Relaxed structures from a DFT study of interstitial As in Cu2O (Pn-3m)

They can include metastable forms and reference structures, such as a clean host or a free molecule. Learned potentials proposed many of the starting structures, and made any amorphous part.

A periodic cell (1 As, 36 Cu and 18 O atoms, charge -2, net moment 1 μB), relaxed in HSE06 with forces of up to 0.19 eV/Å left:
55
Lattice="0 -4.2466 -8.4931 -8.4931 0 4.2466 -4.2466 8.4931 0" pbc="T T T"
O -3.364 1.147 -7.426
O -3.128 -2.933 -7.123
Cu -4.28 2.96 -6.975
Cu -2.349 0.105 -6.362
Cu -6.385 -0.162 -6.255
Cu -6.333 4.347 -6.162
Cu -4.417 -2.124 -6.11
O -9.372 2.931 -5.463
O -1.343 -0.957 -5.27
O -5.266 3.144 -5.249
O -5.561 -1.205 -5.021
As -7.522 -4.032 -4.319
Cu -10.602 2.039 -4.293
Cu -8.486 4.063 -4.306
Cu -4.145 4.25 -4.273
Cu -2.31 -2.157 -4.246
Cu -8.469 -0.048 -4.203
Cu -4.423 0.019 -4.245
Cu -6.334 2.065 -4.23
Cu -6.392 -2.041 -3.546
O -3.316 1.24 -3.408
O -7.555 5.194 -3.186
O -7.349 0.965 -3.142
Cu -2.336 -0.004 -2.503
Cu -10.491 4.006 -2.456
Cu -4.258 6.311 -2.351
Cu -4.264 2.218 -2.187
Cu -6.402 4.171 -2.173
Cu -8.421 2.058 -2.134
Cu -8.412 6.417 -2.067
Cu -6.184 0.088 -1.978
O -11.018 5.854 -1.82
Cu -8.436 -1.944 -1.696
O -5.697 7.174 -1.63
O -9.417 3.185 -1.092
O -5.323 3.175 -1.045
O -4.95 -0.826 -0.916
Cu -6.365 6.172 -0.269
Cu -1.311 0.096 -0.16
Cu -10.597 2.218 -0.11
Cu -8.629 0.062 -0.03
Cu -6.364 2.072 0.003
Cu -8.346 4.181 -0.015
Cu -4.293 4.265 0.007
Cu -10.341 6.493 0.054
Cu -4.004 0.225 0.205
Cu -2.17 2.368 0.183
O -7.419 0.974 1.01
O -7.174 5.152 1.004
O -11.5 5.326 0.994
Cu -6.331 -0.226 2.022
Cu -8.262 6.199 2.012
Cu -10.544 4.264 2.121
Cu -8.528 1.941 2.208
O -9.553 3.178 3.202

A periodic cell (1 As, 36 Cu and 18 O atoms, charge -1, net moment 2 μB), relaxed in HSE06 with forces of up to 0.19 eV/Å left:
55
Lattice="0 -4.2466 -8.4931 -8.4931 0 4.2466 -4.2466 8.4931 0" pbc="T T T"
O -3.307 1.214 -7.436
O -3.148 -2.94 -7.152
Cu -4.3 2.959 -6.971
Cu -2.315 0.124 -6.375
Cu -6.383 -0.144 -6.251
Cu -6.364 4.353 -6.163
Cu -4.406 -2.101 -6.125
O -9.408 2.977 -5.447
O -1.321 -0.98 -5.309
O -5.282 3.16 -5.258
O -5.547 -1.193 -5.026
As -7.536 -4.028 -4.341
Cu -2.289 -2.157 -4.256
Cu -10.623 2.132 -4.301
Cu -8.48 4.083 -4.297
Cu -4.162 4.24 -4.254
Cu -8.44 -0.07 -4.194
Cu -4.414 0.026 -4.24
Cu -6.33 2.07 -4.228
Cu -6.349 -2.058 -3.549
O -3.316 1.241 -3.388
O -7.525 5.193 -3.184
O -7.34 0.964 -3.141
Cu -2.338 -0.016 -2.496
Cu -10.479 3.992 -2.472
Cu -4.266 6.303 -2.35
Cu -4.262 2.221 -2.164
Cu -6.378 4.171 -2.155
Cu -8.397 2.053 -2.118
Cu -8.398 6.407 -2.066
Cu -6.186 0.081 -1.977
O -11.01 5.761 -1.839
Cu -8.41 -1.979 -1.711
O -5.694 7.171 -1.609
O -9.419 3.171 -1.094
O -5.295 3.192 -1.008
O -4.985 -0.865 -0.915
Cu -6.393 6.156 -0.266
Cu -8.632 0.047 -0.051
Cu -1.343 0.055 -0.135
Cu -10.6 2.21 -0.103
Cu -6.362 2.087 0.015
Cu -8.36 4.18 -0.009
Cu -4.264 4.317 0.013
Cu -10.37 6.461 0.043
Cu -4.038 0.206 0.193
Cu -2.16 2.343 0.176
O -7.449 0.99 0.999
O -7.211 5.166 1.026
O -11.504 5.306 1.009
Cu -6.353 -0.208 1.991
Cu -8.301 6.213 2.04
Cu -10.535 4.239 2.125
Cu -8.535 1.993 2.157
O -9.534 3.163 3.218

A periodic cell (1 As, 36 Cu and 18 O atoms, charge -1), relaxed in HSE06 with forces of up to 0.11 eV/Å left:
55
Lattice="0 -4.2466 -8.4931 -8.4931 0 4.2466 -4.2466 8.4931 0" pbc="T T T"
O -3.364 1.145 -7.432
O -3.12 -2.954 -7.162
Cu -4.246 2.942 -6.986
Cu -2.35 0.102 -6.365
Cu -6.399 -0.172 -6.247
Cu -6.337 4.335 -6.18
Cu -4.389 -2.129 -6.13
O -9.415 2.972 -5.471
O -1.343 -0.96 -5.274
O -5.265 3.13 -5.284
O -5.537 -1.217 -5.032
As -7.477 -3.95 -4.255
Cu -10.609 2.032 -4.305
Cu -8.456 4.062 -4.311
Cu -4.17 4.23 -4.282
Cu -2.302 -2.16 -4.244
Cu -8.485 -0.025 -4.218
Cu -4.404 0.01 -4.241
Cu -6.328 2.06 -4.25
Cu -6.316 -1.995 -3.533
O -3.308 1.227 -3.382
O -7.347 0.969 -3.155
O -7.532 5.19 -3.173
Cu -2.317 -0.01 -2.472
Cu -10.454 3.977 -2.44
Cu -4.277 6.298 -2.346
Cu -4.271 2.212 -2.175
Cu -8.405 2.044 -2.117
Cu -6.396 4.162 -2.145
Cu -8.37 6.423 -2.053
Cu -6.186 0.113 -1.982
O -11.056 5.826 -1.907
Cu -8.468 -1.95 -1.745
O -5.64 7.212 -1.552
O -9.403 3.166 -1.075
O -5.336 3.148 -1.017
O -4.99 -0.854 -0.925
Cu -6.354 6.182 -0.229
Cu -1.246 0.133 -0.143
Cu -10.585 2.2 -0.089
Cu -8.637 0.047 -0.018
Cu -6.379 2.047 0.039
Cu -8.342 4.173 0.003
Cu -4.3 4.248 0.019
Cu -10.394 6.489 0.014
Cu -2.189 2.379 0.15
Cu -4.016 0.202 0.18
O -7.194 5.164 1.03
O -11.537 5.337 0.956
O -7.441 0.946 1.057
Cu -6.354 -0.217 2.038
Cu -8.307 6.216 2.01
Cu -10.568 4.285 2.09
Cu -8.56 2.003 2.155
O -9.572 3.209 3.18

A periodic cell (1 As, 36 Cu and 18 O atoms, charge +1, net moment 2 μB), relaxed in HSE06:
55
Lattice="0 -4.2466 -8.4931 -8.4931 0 4.2466 -4.2466 8.4931 0" pbc="T T T"
Cu -0.26 -3.996 -8.292
O -3.163 1.169 -7.59
Cu -4.222 2.195 -6.458
Cu -6.364 4.263 -6.368
Cu -4.281 -2.165 -6.278
Cu -2.272 0.177 -6.339
O -9.185 2.867 -5.619
O -5.264 3.217 -5.32
O -5.347 -1.131 -5.16
O -1.37 -0.744 -5.037
Cu -10.39 1.874 -4.518
Cu -8.207 3.999 -4.435
Cu -8.49 0.005 -4.254
Cu -6.307 2.11 -4.265
Cu -2.185 2.151 -4.252
As -10.6 4.274 -4.257
Cu -4.279 -0.004 -4.186
Cu -4.25 4.274 -4.179
Cu -2.263 -2.052 -4.111
Cu -6.595 -1.841 -3.965
O -7.456 1.119 -3.201
O -3.193 1.07 -3.17
O -7.478 5.186 -3.199
O -7.775 -2.862 -2.861
Cu -8.584 2.164 -2.171
Cu -2.118 0.045 -2.097
Cu -6.403 0.071 -2.098
Cu -4.238 2.123 -2.12
Cu -6.348 4.205 -2.146
Cu -8.524 6.304 -2.15
Cu -4.186 6.446 -2.097
Cu -10.897 4.457 -1.861
Cu -8.824 -1.802 -1.834
O -5.322 -1.069 -1.112
O -9.708 3.217 -1.135
O -5.287 3.171 -1.069
O -5.228 7.563 -1.044
Cu -8.455 4.116 -0.152
Cu -6.22 6.314 -0.15
Cu -4.219 -0.011 -0.063
Cu -4.212 4.263 -0.062
Cu -6.299 2.086 0.006
Cu -2.17 2.147 0.019
Cu -10.601 6.371 -0.004
Cu -8.534 0.129 0.131
O -7.133 5.007 0.758
O -7.27 1.006 1.123
O -3.225 1.062 1.084
O -11.634 5.327 1.111
Cu -8.161 6.058 1.816
Cu -6.072 -0.226 1.853
Cu -6.236 4.094 2.071
Cu -10.56 4.185 2.098
Cu -8.388 2.07 2.161
O -9.511 3.124 3.19

A periodic cell (1 As, 36 Cu and 18 O atoms, charge +3), relaxed in DD-RSH-CAM:
55
Lattice="0 -4.2466 -8.4931 -8.4931 0 4.2466 -4.2466 8.4931 0" pbc="T T T"
Cu -4.123 3.93 -8.319
O -3.155 1.029 -7.457
Cu -4.248 -2.124 -6.367
Cu -2.122 -0.026 -6.37
Cu -4.215 2.08 -6.394
Cu -6.379 4.25 -6.411
Cu -6.364 -0.006 -6.326
O -5.291 3.172 -5.397
O -5.296 -1.078 -5.283
O -1.062 -1.073 -5.304
O -9.588 3.209 -5.279
Cu -8.616 0.311 -4.417
Cu -6.329 2.129 -4.288
Cu -4.302 4.259 -4.314
As -8.5 -2.127 -4.24
Cu -2.145 -2.112 -4.237
Cu -4.228 -0.001 -4.235
Cu -10.618 2.119 -4.245
Cu -2.104 2.06 -4.19
Cu -8.49 4.236 -4.224
Cu -6.053 -2.247 -4.082
O -7.41 1.06 -3.248
O -7.441 5.303 -3.177
O -3.193 1.054 -3.135
O -7.312 -3.294 -3.049
Cu -6.355 0.013 -2.163
Cu -4.335 6.42 -2.157
Cu -2.142 -0.016 -2.076
Cu -8.409 2.068 -2.086
Cu -4.268 2.137 -2.133
Cu -6.373 4.246 -2.124
Cu -8.477 6.354 -2.11
Cu -10.477 4.13 -1.968
Cu -8.363 -2.253 -1.807
O -5.303 -1.058 -1.105
O -5.305 3.189 -1.07
O -5.331 7.429 -0.994
O -9.431 3.057 -0.924
Cu -2.448 2.247 -0.163
Cu -10.639 6.428 -0.05
Cu -8.492 0 0.004
Cu -4.269 -0.002 -0.005
Cu -6.35 2.111 -0.005
Cu -4.256 4.253 -0.021
Cu -6.414 6.359 0.044
Cu -8.443 4.228 0.07
O -11.808 5.431 0.926
O -3.201 1.077 1.042
O -7.43 1.074 1.067
O -7.453 5.315 1.151
Cu -8.622 2.251 1.818
Cu -10.759 4.36 1.97
Cu -6.373 0.022 2.13
Cu -8.527 6.407 2.149
O -9.677 3.293 3.054

A periodic cell (1 As, 36 Cu and 18 O atoms, charge +2, net moment 1 μB), relaxed in DD-RSH-CAM with forces of up to 0.19 eV/Å left:
55
Lattice="0 -4.2466 -8.4931 -8.4931 0 4.2466 -4.2466 8.4931 0" pbc="T T T"
O -3.129 1 -7.44
Cu -6.414 4.328 -6.488
Cu -4.257 -2.081 -6.371
Cu -2.053 -0.079 -6.397
Cu -4.237 2.018 -6.377
Cu -6.333 -0.012 -6.307
O -5.415 3.104 -5.466
O -0.947 -1.117 -5.342
O -9.6 3.232 -5.283
O -5.337 -1.15 -5.241
Cu -8.744 0.181 -4.628
Cu -6.437 2.038 -4.38
Cu -4.494 4.242 -4.362
Cu -2.106 -2.095 -4.279
As -8.641 -2.161 -4.167
Cu -4.257 -0.094 -4.211
Cu -10.602 2.12 -4.226
Cu -8.473 4.263 -4.231
Cu -2.083 1.859 -4.133
Cu -6.139 -2.359 -3.963
Cu -12.437 4.019 -3.862
O -7.54 0.94 -3.411
O -7.384 5.321 -3.19
O -3.253 0.945 -3.065
O -11.292 4.901 -2.636
Cu -6.377 -0.031 -2.303
Cu -4.357 6.535 -2.195
Cu -4.147 -2.09 -2.113
Cu -8.363 1.895 -2.075
Cu -4.347 2.088 -2.138
Cu -6.365 4.257 -2.11
Cu -2.084 -0.023 -1.948
Cu -8.221 -2.327 -1.832
Cu -10.235 3.856 -1.66
O -5.219 -0.943 -1.158
O -5.34 3.166 -1.052
O -5.142 7.493 -0.839
O -9.177 2.784 -0.665
Cu -2.424 2.407 -0.326
Cu -10.616 6.619 -0.099
Cu -8.487 0.009 0.035
Cu -4.226 0.105 -0.039
Cu -4.302 4.265 0.003
Cu -6.401 2.118 0.06
Cu -8.28 4.208 0.105
Cu -6.294 6.42 0.101
O -12.043 5.678 0.611
O -3.2 1.246 0.948
O -7.529 1.136 1.163
O -7.383 5.399 1.168
Cu -10.988 4.608 1.61
Cu -8.737 2.321 1.918
Cu -8.517 6.454 2.15
Cu -6.426 0.092 2.201
O -9.973 3.575 2.657

A periodic cell (36 Cu and 18 O atoms), relaxed in HSE06 with forces of up to 0.14 eV/Å left:
54
Lattice="0 -4.2466 -8.4931 -8.4931 0 4.2466 -4.2466 8.4931 0" pbc="T T T"
O -3.179 1.047 -7.437
Cu -4.247 -2.121 -6.367
Cu -2.115 -0.013 -6.379
Cu -4.241 2.104 -6.373
Cu -6.352 4.242 -6.364
O -5.338 -1.074 -5.321
O -1.051 -1.065 -5.315
O -9.562 3.196 -5.295
O -5.307 3.158 -5.31
Cu -8.513 -0.007 -4.267
Cu -4.271 -0.017 -4.254
Cu -6.374 2.096 -4.253
Cu -4.262 4.248 -4.258
Cu -6.368 -2.138 -4.233
Cu -2.115 -2.119 -4.247
Cu -10.617 2.122 -4.243
Cu -2.123 2.101 -4.236
Cu -12.719 4.254 -4.22
Cu -8.491 4.251 -4.233
O -7.431 1.026 -3.193
O -3.209 1.049 -3.191
O -7.425 5.318 -3.181
O -7.394 -3.205 -3.143
Cu -8.472 -2.137 -2.105
Cu -4.233 -2.115 -2.111
Cu -6.356 -0.013 -2.123
Cu -2.137 0.014 -2.115
Cu -8.472 2.09 -2.113
Cu -4.263 2.118 -2.129
Cu -10.575 4.214 -2.089
Cu -6.372 4.249 -2.122
Cu -4.269 6.403 -2.128
O -5.319 3.18 -1.063
O -5.284 -1.047 -1.046
O -9.522 3.147 -1.034
O -5.309 7.467 -1.046
Cu -8.491 0.001 0.004
Cu -4.221 0.019 0.015
Cu -6.378 2.122 0.006
Cu -2.124 2.141 -0.008
Cu -8.481 4.245 0.015
Cu -4.251 4.242 -0.008
Cu -10.618 6.392 -0.003
Cu -6.367 6.397 0.012
O -11.714 5.345 1.039
O -7.438 1.067 1.077
O -3.155 1.078 1.081
O -7.436 5.334 1.068
Cu -6.376 0.013 2.141
Cu -8.513 2.139 2.111
Cu -10.659 4.279 2.094
Cu -6.389 4.253 2.122
Cu -8.5 6.388 2.133
O -9.591 3.207 3.148

A periodic cell (1 As, 36 Cu and 18 O atoms, charge +2, net moment 1 μB), relaxed in DD-RSH-CAM with forces of up to 0.16 eV/Å left:
55
Lattice="0 -4.2466 -8.4931 -8.4931 0 4.2466 -4.2466 8.4931 0" pbc="T T T"
Cu -4.045 3.979 -8.226
O -3.141 1.013 -7.426
Cu -4.251 -2.125 -6.359
Cu -2.069 -0.074 -6.401
Cu -4.222 2.037 -6.363
Cu -6.415 4.255 -6.41
Cu -6.354 -0.028 -6.294
O -5.327 3.135 -5.409
O -0.986 -1.123 -5.338
O -9.625 3.234 -5.303
O -5.305 -1.145 -5.23
Cu -8.697 0.291 -4.499
As -8.477 -2.167 -4.317
Cu -2.122 -2.12 -4.278
Cu -6.378 2.125 -4.3
Cu -8.475 4.219 -4.251
Cu -4.394 4.27 -4.326
Cu -4.221 -0.06 -4.217
Cu -2.099 1.955 -4.165
Cu -10.62 2.116 -4.237
Cu -6.099 -2.323 -4.038
O -7.427 1.02 -3.296
O -7.424 5.307 -3.206
O -3.219 0.999 -3.102
O -11.355 5.045 -2.861
Cu -6.348 0.017 -2.184
Cu -4.364 6.496 -2.153
Cu -8.364 1.998 -2.082
Cu -4.306 2.118 -2.142
Cu -6.381 4.248 -2.135
Cu -8.423 6.357 -2.093
Cu -2.126 -0.005 -1.998
Cu -8.269 -2.25 -1.903
Cu -10.313 3.973 -1.851
O -5.274 -1.043 -1.113
O -5.323 3.202 -1.071
O -5.272 7.468 -0.904
O -9.303 2.918 -0.788
Cu -2.456 2.328 -0.213
Cu -10.673 6.475 -0.114
Cu -8.493 0.017 -0.01
Cu -4.294 0.051 0.001
Cu -6.367 2.141 0.007
Cu -4.271 4.264 0.001
Cu -8.345 4.213 0.089
Cu -6.35 6.355 0.074
O -11.933 5.564 0.812
O -3.216 1.111 1.032
O -7.503 1.152 1.07
O -7.421 5.348 1.167
Cu -8.707 2.333 1.833
Cu -10.917 4.507 1.874
Cu -6.426 0.096 2.149
Cu -8.529 6.452 2.132
O -9.845 3.441 2.838
